Simulation summary

Q: What does hybrid DFT (HSE06) give for mercury tungstate (No. 88)?
A: The E_form is -1.5 eV atom⁻¹.
In experiments on HgWO4 (C2/c), the formation enthalpy is -1.62 eV/atom (298 K).

Q: What does DFT (r2SCAN) give for Au2Ni2V2O11 (No. 12)?
A: The net spin moment is 0.1 μB/atom.

Task: estimate the GFN1-xTB (tight binding) result for Pb3GeSe4 (No. 166) (remark: without LO-TO splitting).
Answer: highest phonon wavenumber at q = 0 (without LO–TO splitting) 191 cm-1

Task: estimate the DFT-PBEsol result for GeSi4C2 (No. 160) ((0001) in-plane biaxial strain of +1.5%).
Answer: DOS within ~0.4 eV of EF 0.192 states/eV per atom and average in-plane normal stress (+ tensile, − compressive) 2.192 GPa

Task: estimate the WC result for PbSn2ZnTe4 (No. 25).
Answer: V/N 30 A^3/atom

Task: estimate the DFT-PBEsol result for IrO2 (P42/mnm).
Answer: V/N 11 A^3/atom
Measurements on IrO2 (P42/mnm) find a volume of 10.68 Å³/atom (diffraction).

Task: estimate the DFT-PBEsol result for Ca2TaO3 (Immm) (at 12 GPa).
Answer: DOS within ~0.2 eV of EF 0.345 states/eV per atom

Q: What does DFT (r2SCAN) give for CdCoF5 (No. 71)?
A: The largest local spin magnetic moment μ_spin is 3.264 Bohr magnetons.

Task: estimate the DFT (r2SCAN) result for CsIF2 (No. 166) (remark: doubtful).
Answer: hole effective mass (harmonic mean over directions) 2.115 m0

Task: estimate the optPBE-vdW result for Ta2SnTe3S3 (No. 8).
Answer: E_form -0.6 eV atom⁻¹

Q: What does PET-OMat-S (machine-learned potential) give for TaBi2 (Pnma) (remark: without LO-TO splitting)?
A: The highest phonon wavenumber at q = 0 (without LO–TO splitting) is 158 cm-1.

Task: estimate the LDA+U result for Y2Co2O5 (No. 84).
Answer: net spin moment 0.4 μB/atom

Q: What does HSE12s+SOC give for TaS2H (No. 160)?
A: The calculated VBM–CBM gap is 2.7 eV.

Task: estimate the hybrid DFT (HSE06) result for DyPdCu3Au (No. 160) (remark: doubtful).
Answer: DOS within ~0.2 eV of EF 0.389 states/eV per atom

Task: estimate the DFT (r2SCAN) result for VRe (No. 11).
Answer: V/N 14 A^3/atom

Task: estimate the evGW@r²SCAN result for chromium sulfide bromide (No. 59).
Answer: calculated VBM–CBM gap 2.6 eV
In the lab, CrSBr (Pmmn) shows an optical gap of 1.34 eV (295 K, exciton resonance from polarised reflectance).